Calculated properties

formula, space group, case, experimental value, method, cell volume per atom [Å3/atom]
CaNiO, P4₂/mmc, -, -, r²SCAN+rVV10, 14
Rn, Im3̄m, -, -, PET-MAD-S 1.6+D3(BJ) (machine-learned potential), 69
CdHgS₂, R3m, -0.75% equibiaxial strain in (101̄0), -, r2SCAN meta-GGA, 26
LaHfSbO6, P312, -, -, r2SCAN meta-GGA, 14
SnGe₂SiSe₈, P4̄, +0.5% equibiaxial strain in (100), -, MACE-MPA-0 (machine-learned potential), 30
Mo₂S₃Se, R3m, -, -, r²SCAN+D3(BJ), 18
Na2WF6, Immm, -, -, SevenNet-l3i5 (machine-learned potential), 13
Nb₆MnTl, Pm3̄, -, -, HISS, 17
Pb₆Cd₄Se₄TeS₅, Pm, -, -, GGA-PBEsol, 25
Zr₄Mn₂Ir₄NiPtAl₄, I4̄2m, -, -, MACE-MPA-0 (machine-learned potential), 16
TaPtSSe3, P3m1, -, -, HSE06+D3(BJ), 20
Ir₅Ni₃, I4̄m2, -0.8% equibiaxial strain in (001), -, GGA-PBEsol, 13
Mo₃Pt₂, P6₃/mmc, -, -, SevenNet-0 (machine-learned potential), 18
V₇Cu, I4/mmm, -, -, MACE-MPA-0 (machine-learned potential), 13
C₅H₅BrClN, Pca2₁, P = 2 GPa, "C5H5BrClN (Pca21) at ambient pressure: volume 12.89 Å³/atom (297 K, diffraction)", rVV10, 11
Cs₃TeO₃F₃, R3, -, -, GGA-PBEsol, 21
FeMg₆Ge₂, P6̄2m, -, -, GGA-PBEsol, 18
Hf₂ZrNi₄Si₄, Immm, under uniaxial strain of +1% in the [001] direction, -, r2SCAN meta-GGA, 14
Sr₂FeCuO₄, C2/m, P = 4.5 GPa, -, HISS, 14
Nb₃MoRu₂, P4/mmm, under uniaxial strain of +0.75% in the [001] direction, -, revTPSS, 16
Ta₁₁W, Cmmm, +3% equibiaxial strain in (001), -, GGA-PBEsol, 18
fluorite-type SrCl2, Fm-3m, -, volume 28.23 Å³/atom (diffraction), rev-vdW-DF2, 28
Pd₂CdAuZn, Cmcm, -, -, HSE06 hybrid DFT, 16
Al, Ia3̄, -, Al (Fm-3m): volume 16.41 Å³/atom (diffraction), GGA-PBEsol, 23